Task: estimate the DFT (LDA) result for PbO [Pmn2_1] (ε_biax = +1.6% in the (010) plane) (remark: doubtful).
Answer: lowest optical-branch frequency at the BZ center (negative for an imaginary mode) 49.92 cm-1

Q: What does MACE-MPA-0 (machine-learned potential) give for Sr2HfSnO6 [C2/m] (-1% biaxial strain in the (001) plane)?
A: The atomic volume is 13.6 A^3/atom.

Q: What does DFT-PBEsol give for Pb2HfZrO6 [P4mm] (ε_biax = +2% in the (100) plane)?
A: The atomic volume is 14.6 A^3/atom.

Task: estimate the TPSS result for vacancy-ordered double perovskite K2PtBr6 [Fm-3m].
Answer: atomic volume 33.2 A^3/atom
When K2PtBr6 (Fm-3m) is measured, the volume is 30.80 Å³/atom (diffraction).